formula  space group  system  theory  V/N [Å³ per atom]  measured
ordered Cd0.2Hg0.8Te  Imm2, #44  -  DFT-PBEsol  34.5  -
diaboleite (H4Pb2CuO4Cl2)  -  biaxial ε_∥ = -1%, (001) plane  CHGNet 0.3.0 (machine-learned potential)  15.1  unstrained H4Pb2CuO4Cl2 (P4mm): volume 14.63 Å³/atom (diffraction)
BaNbMnSb2  I-4m2, #119  -  SevenNet-0 (machine-learned potential)  27.3  -
Ag5Pb2O6  P-31m  -  PET-OMat-S (machine-learned potential)  15.8  volume 15.13 Å³/atom (diffraction)